PBEsol predicts that Al4 N5 Sc1 (I-4m2) has a bulk modulus of 187 GPa. MACE-MPA-0 (machine-learned potential) gives Au2 Pd1 Zn2 (R-3m) (-1.5% biaxial strain in (0001), no Poisson relaxation) a lowest optical phonon at the zone centre (negative if imaginary) of 88.80 cm⁻¹. rigid-ion Morse (force field) predicts that Ruddlesden–Popper Sr3Ti2O7 (under biaxial strain of +1.6% in the (001) plane) has an energy relative to the unstrained cell of 4.248 meV/atom and a mean in-plane stress, positive in tension of 3.131 GPa. LC-ωPBE gives Ca1 Mn1 O6 Si2 (R-3) (-3% uniaxial deformation along [11-20]) a volume of 12.6 Å³/atom. Experiment gives unstrained Ca1 Mn1 O6 Si2 (C2/c) a volume of 11.65 Å³/atom (diffraction). r2SCAN+D3(BJ)-ATM predicts that Cd5 Mg1 S2 Te4 (P3m1) has a volume of 31.0 Å³/atom. HSE06 gives Ta4 V3 (P6/mmm) (remark: doubtful: it includes the strain energy of another functional's geometry) a formation energy of -0.08 eV/atom. PBEsol predicts that Cs1 H6 In1 Li1 Rb1 (P3m1) has a hole mass (harmonic mean over directions) of 0.736 m_e, a shear modulus (Hill average) of 11.59 GPa, a Young's modulus (Hill average) of 28.67 GPa, an elastic constant C11 of 35.56 GPa and an elastic constant C12 of 11.88 GPa. LDA predicts that NiPt3Si8 (Pm-3m) (remark: without LO-TO splitting) has a highest zone-center phonon of 415 cm-1. r2SCANh predicts that Br6 Cs2 Mn1 Sr1 (P-3m1) has a magnetic moment of 0.50 μB/atom. LDA predicts that L13 Pt3Cu has a volume of 13.9 Å³/atom. GW (G0W0 from r2SCAN) predicts that C1 N2 Ni1 (R-3m) (under biaxial strain of -1.5% in the (0001) plane) has a calculated band gap of 2.76 eV. MS-B86bl gives Mg6 Nb1 Pb3 Ti2 (C2/m) a density of states within about 0.4 eV of the Fermi level of 0.656 states/eV per atom. HSE06 gives D022 NbPd3 (I4/mmm) (remark: without LO-TO splitting) a highest zone-center phonon of 213 cm-1. HSE06 gives Co2 Ni1 P6 Si3 (C2) (+2.4% biaxial strain in (010), no Poisson relaxation) (remark: doubtful) a calculated band gap of 0.31 eV. HSE06 predicts that Cd2 Mg4 S5 Se1 (R3m) has a formation energy of -1.28 eV/atom. r2SCAN+rVV10 gives Ge3 O8 Si1 (Immm) a volume of 8.9 Å³/atom. PET-MAD-S 1.6 (machine-learned potential) predicts that Li3Sc3Ag3Al2Ga (Imm2) (-0.5% biaxial strain in the (001) plane) has a volume of 16.9 Å³/atom. r2SCAN predicts that Be1 O1 (P6_3/m) has a lowest optical phonon at the zone centre (negative if imaginary) of 246.1 cm⁻¹, a mean lattice thermal conductivity at 300 K of 83.40 W/(m K), a lattice thermal conductivity across the c axis at 300 K of 55.91 W/(m K), a lattice thermal conductivity along the c axis at 300 K of 138.4 W/(m K) and a mean lattice thermal conductivity at 300 K with a single isotope of each element of 83.63 W/(m K). In the lab, Be1 O1 (P63mc) shows a thermal conductivity of 2.1 W/(cm K) (ceramic, 98% Be1 O1). In the lab, Be1 O1 (bromellite, P63mc) shows a thermal conductivity of 370 W/(m K) (in the basal plane). In the lab, Be1 O1 (wurtzite, P63mc) shows a thermal conductivity of 250 W/(m K) (ceramic). r2SCAN+rVV10 predicts that Ag1 Ga1 Hf1 Pd1 (F-43m) has a density of states within about 0.2 eV of the Fermi level of 0.334 states/eV per atom and a mean Fermi velocity of 5.789 10⁵ m/s. r2SCAN predicts that Mg2 Se4 Te1 Zn3 (R3m) has an electron effective mass of 0.15 m_e. MACE-MPA-0 (machine-learned potential) predicts that Cd1 In2 Mg9 (P-3m1) has a bulk modulus of 36 GPa. N12 predicts that As2 Nb1 (C2/m) (under biaxial strain of -3% in the (100) plane) (remark: without LO-TO splitting) has a highest zone-center phonon of 323 cm-1. Experiment gives unstrained As2 Nb1 (monoclinic, C2/m) a highest zone-centre phonon of 300 cm⁻¹ (single crystal, 10 K, polarized Raman scattering). r2SCAN predicts that Cu2 Hg1 S1 Se3 Ti1 (Cm) has a calculated smallest direct gap of 0.426 eV. r2SCAN+D3(BJ) gives hexagonal HgO (uniaxial [0001] strain of +2.4%, laterally clamped) an energy relative to the unstrained cell of 2.106 meV/atom and a uniaxial stress, positive in tension of 1.716 GPa.